GGA-PBE run on ordered Al₀.₅Ga₀.₅P in P4̄m2, neutral vacancy on the Al sublattice, 32-atom cell (remark: doubtful: the moment doesn't fit the electron count, so bands are partly filled on this k-mesh) finished: net spin moment of the cell = 1.889 μB, largest spin moment on one atom = 0.364 μB
PBE+D3(BJ) run on InNbS₂Se₂ in Pm finished: volume = 22.9 Å³/atom
GGA-PBE run on AlTaCSi(112̄0) surface in R3m, 9.2 Å film finished: mean distance to the nearest neighbour = 2.172 Å, distance between the film's outermost nuclei = 7.884 Å, shortest distance between two atoms = 1.989 Å
GGA-PBEsol run on NbMoCr₂N₂(110) surface in P4mm, 8.5 Å film (remark: doubtful) finished: work function = 4.05 eV
PBE+D3 run on 3C-germanium carbide, N at the C position, 1 in 16 (remark: doubtful: it includes the strain energy of another functional's geometry) finished: substitution energy = 0.33 eV
GGA-PBE run on CSi₅ in C2/m finished: density = 2.557 g/cm³, mean distance to the nearest neighbour = 2.031 Å, lattice constant a = 6.204 Å, lattice constant b = 10.93 Å, lattice constant c = 6.149 Å, β of the conventional cell = 108.3 °
PW91 run on Hf₂TiCN₂ in I4mm, W at the Ti position, 1 in 5 finished: density of states within about 0.4 eV of the Fermi level = 0.310 states/eV per atom
LDA run on Mg2ZnCl6 in C2/m, sheet, 1 layer finished: ionization energy = 8.36 eV
r²SCAN run on rhombohedral lithium metaniobate(112̄0) surface in R3c, 7.7 Å film finished: surface energy = 1.30 J/m2
rSCAN run on half-Heusler MgCuBi, Te at the Bi position, 1 in 8 (remark: doubtful: it includes the strain energy of another functional's geometry) finished: substitution energy = -0.20 eV
GGA-PBEsol run on ordered LiInTa₀.₅Nb₁.₅N₄ in C222 finished: volume = 10.6 Å³/atom
TPSS run on ordered Sn₀.₁₂₅Ge₀.₂₅Si₀.₆₂₅ in P3m1, Sb at the Ge position (next to 1 Ge and 3 Si), 1 in 8 (remark: doubtful: it includes the strain energy of another functional's geometry) finished: substitution energy = 0.83 eV
r²SCAN run on La4AsN3 in Pm-3m (remark: doubtful: the gap is so narrow that the bands may be inverted) finished: mean electron effective mass = 0.12 m_e
GGA-PBEsol run on ReTcO₆ in P4/mmm, neutral vacancy on the O sublattice (next to 2 Re), 32-atom cell, from the pure elements finished: formation energy = 3.62 eV
GGA-PBE run on AgAu₇ in Fm3̄m, neutral vacancy on the Au sublattice (next to 2 Ag and 10 Au), 32-atom cell, Ag-rich finished: formation energy = 0.47 eV
GGA-PBE run on TaW2 in Fmmm, (001) surface, 13.5 Å film (remark: doubtful: it includes the strain energy of another functional's geometry) finished: surface energy = 3.13 J/m2
LDA run on zinc-blende indium monoarsenide finished: bulk modulus = 60 GPa; vs lab value: bulk modulus = 61 GPa
rVV10 run on PbCdPF in P4/nmm, neutral Cd-on-Pb antisite, 32-atom cell, from the pure elements finished: formation energy = 0.82 eV
EAM (force field) run on Co₂PdNi in R3̄m finished: shear modulus (Hill average) = 57.26 GPa, Young's modulus (Hill average) = 153.9 GPa, elastic constant C11 = 262.0 GPa, elastic constant C12 = 126.4 GPa, elastic constant C13 = 106.5 GPa, elastic constant C33 = 276.7 GPa
PBE+D3 run on ordered Mg₀.₅Zn₀.₅Cl₂ in C2/m, 2D form, 1 layer (remark: doubtful: it includes the strain energy of another functional's geometry) finished: formation energy = -1.53 eV/atom
HSE run on SbInSeTe2, sheet finished: calculated widest gap near the Fermi level = 1.092 eV, calculated gap between filled and empty levels = 1.092 eV
PBE+D3 run on ordered Mg₀.₅Zn₀.₅O in P3m1 finished: calculated widest gap near the Fermi level = 1.831 eV, calculated gap between filled and empty levels = 1.831 eV; vs lab value: Mg0.5Zn0.5O (alloy): band gap = 4.5 eV (film)
GGA-PBEsol run on Si5C3 in Pm, Bi substituting for Si (site 4 of 5), 1 in 20 finished: density of states within about 0.4 eV of the Fermi level = 0.189 states/eV per atom
GGA-PBEsol run on SrRuO3 in Cmcm, N substituting for O (5-fold site), 5.56% N finished: density of states within about 0.4 eV of the Fermi level = 0.622 states/eV per atom
MACE-MPA-0 (machine-learned potential) run on Li₃Pb in Fm3̄m, neutral vacancy on the Li sublattice (next to 4 Li and 4 Pb), 32-atom cell, Pb-rich finished: formation energy = 0.65 eV
r²SCAN run on L10 NiFe in P4/mmm, (101) surface, 4.1 Å film finished: work function = 4.84 eV
LDA run on ordered Al₀.₅In₀.₅BN₂ in Cm finished: calculated band gap = 1.03 eV
LDA run on ordered GaP₀.₅As₀.₂₅Sb₀.₂₅(010) surface in Cm, 10.0 Å film finished: calculated smallest direct gap = 0.846 eV
r²SCAN run on Li₂AuGa in F4̄3m, neutral Li-on-Ga antisite, 32-atom cell finished: density of states within about 0.4 eV of the Fermi level = 0.280 states/eV per atom
WC run on HfPt₃S₃Te₄Se, 2D form (remark: doubtful: it includes the strain energy of another functional's geometry) finished: energy of mixing from HfPt3S3Se5 and HfPt3S3Te5 as such sheets = 9.333 meV/atom
HSE06@PBE run on In2GaP2As in Imm2, (010) surface, 6.1 Å film finished: electron affinity = 4.19 eV
MACE-MPA-0 (machine-learned potential) run on NiSi (nickel monosilicide) in Pmmn (remark: doubtful: it relaxed to a cell whose proportions differ from the given one's by over 8%) finished: volume = 11.5 Å³/atom; vs lab value: NiSi (Pnma): volume = 12.09 Å³/atom (diffraction)